Computed values

[PBE] Sn2FeTaO6 (space group P4/mmm, No. 123) (remark: doubtful: it includes the strain energy of another functional's geometry): formation energy = -1.7 eV per atom
[r2SCAN] NbFeB (space group P-62m) (remark: doubtful): magnetic moment = 0.2 μB per atom
[r2SCAN+D3(BJ)] ordered W0.25Mo0.75S1.5Se0.5 (space group Cm, No. 8), biaxially strained by +4.5% in the (100) plane (remark: doubtful: the gap is so narrow that the bands may be inverted): hole mass (harmonic mean over directions) = 0.625 m_e
[REBO (force field)] MoS2, free-standing 2D crystal, +4% in-plane biaxial strain: energy relative to the unstrained cell = 53.87 meV/atom, mean in-plane stress, positive in tension = 6.898 N/m
[PET-OMAD-S (machine-learned potential)] NaAuCl2 (space group Amm2, No. 38): volume = 22 Å³ per atom
[PBEsol] CuAlSSe (space group Cc, No. 9), same cell size and shape as CuGaSSe: theoretical smallest direct gap = 1.199 eV
[WC] monoclinic ZrO2, biaxially strained by -0.75% in the (010) plane: theoretical smallest direct gap = 3.718 eV; vs lab value: unstrained ZrO2 (monoclinic, P21/c): smallest direct gap 5.3 eV (electron energy loss spectroscopy)
[r2SCAN] ordered Cs0.2Na0.8 (space group Immm, No. 71) (remark: without LO-TO splitting): highest zone-center phonon = 112 cm⁻¹
[HSE06+D3(BJ)-ATM] Mg2CdZnO4 (space group C2/m), -1% biaxial strain in the (100) plane: theoretical smallest direct gap = 3.070 eV
[PBE+D3(BJ)] tetragonal CuI: lattice constant a = 4.022 Å, lattice constant c = 6.216 Å, density = 6.288 g/cm³, mean distance to the nearest neighbour = 2.646 Å; vs lab value: CuI (marshite, F-43m): density 5.68 g/cm³ (measured specific gravity)
[PBEsol] γ-Ge3N4 (space group Fd-3m, No. 227): lattice constant a = 8.231 Å, density = 6.525 g/cm³, mean distance to the nearest neighbour = 1.925 Å; vs lab value: a = 8.213 Å (powder, X-ray diffraction), density 6.57 g/cm³ (γ, spinel)
[PBE] ordered Sc0.8Al0.2N (space group R-3m, No. 166), sheared by +3.6% between the [11-20] and [1-100] axes (remark: doubtful: the gap is so narrow that the bands may be crossed or inverted): theoretical smallest direct gap = 1.163 eV
[PBE] KBiSn2O6 (space group Pmm2): density = 6.826 g/cm³, mean distance to the nearest neighbour = 2.167 Å, lattice constant a = 4.118 Å, lattice constant b = 8.286 Å, lattice constant c = 4.145 Å, mean distance from the Sn site to its 6 nearest neighbours = 2.086 Å
[PBE+D3(BJ)] monoclinic InSe (space group C2/m, No. 12), biaxially strained by +1.5% in the (010) plane: lowest optical phonon at the zone centre (negative if imaginary) = 51.61 cm⁻¹
[PBEsol] SO2 (space group P41212, No. 92): density = 1.782 g/cm³, mean distance to the nearest neighbour = 1.454 Å, lattice constant a = 5.766 Å; vs lab value: SO2 (phase not stated): density 1.928 g/cm³ (82 K)
[PBEsol] Heusler Co2MnGa: volume = 11 Å³ per atom
[HSE06] CuNbO3 (space group R-3c, No. 167), biaxially strained by +1% in the (0001) plane: theoretical smallest direct gap = 1.405 eV; vs lab value: unstrained CuNbO3 (C2/m): smallest direct gap 2.09 eV (powder, diffuse reflectance)
[PBE] Fe7Co (space group Im-3m), -3% uniaxial strain along [110], other dimensions held: magnetic moment = 2.2 μB per atom
[PBE] CaSi2 (space group Fm-3m, No. 225): density of states within about 0.2 eV of the Fermi level = 0.450 states/eV per atom
[PBE] Fe2CoPt (space group R3m, No. 160): volume = 13 Å³ per atom
[MACE-MPA-0 (machine-learned potential)] LaSc2AlO6 (space group R32, No. 155): bulk modulus = 136 GPa
[PBEsol] PbVO3 (space group P4mm, No. 99), AFM, alternating (110) planes: largest spin moment on one atom = 0.624 μB, energy relative to the ferromagnetic start = -16.33 meV per V atom
[r2SCAN] PdCd3 (space group Pm-3m, No. 221), same cell size and shape as ZrCd3: density of states within about 0.2 eV of the Fermi level = 0.317 states/eV per atom, mean Fermi velocity = 12.24 10⁵ m/s
[PET-OMAD-S (machine-learned potential)] CaMoS2Cl (space group I-4m2, No. 119), -3% uniaxial deformation along [100]: energy relative to the unstrained cell = 4.389 meV/atom, uniaxial stress, positive in tension = -1.881 GPa
[LDA] BN (space group P-6m2, No. 187) (remark: without LO-TO splitting): highest zone-center phonon = 1397 cm⁻¹; vs lab value: BN (hexagonal, AA' stacking, P63/mmc): highest zone-centre phonon 1367 cm⁻¹ (infrared spectroscopy)
[SCAN] Fe2Pt3Ni3 (space group Pmm2, No. 25): magnetic moment = 1.3 μB per atom
[GW (G0W0 from PBE)] cubic perovskite CsCaF3, biaxially strained by +3% in the (001) plane: theoretical band gap = 9.9 eV
[PBE] Y2HfSiO7 (space group Cm, No. 8), uniaxially strained by +1% along [001], zero transverse strain: electron effective mass = 0.49 electron masses
[r2SCAN] Ni6CrO8 (space group R-3m): magnetic moment = 0.1 μB per atom
[HSE06@PBE] Lu3NbO7 (space group Cmmm, No. 65): theoretical band gap = 4.7 eV; vs lab value: Lu3NbO7 (alloy, Fm-3m): band gap 3.8 eV (absorption edge in optical transmission)
[PBE+D4] sulfohalite (Na6S2O8FCl): electron effective mass = 0.54 electron masses
[MS2] BaNiS2 (space group P4/nmm, No. 129), -2% uniaxial deformation along [110] (remark: doubtful): density of states within about 0.2 eV of the Fermi level = 0.299 states/eV per atom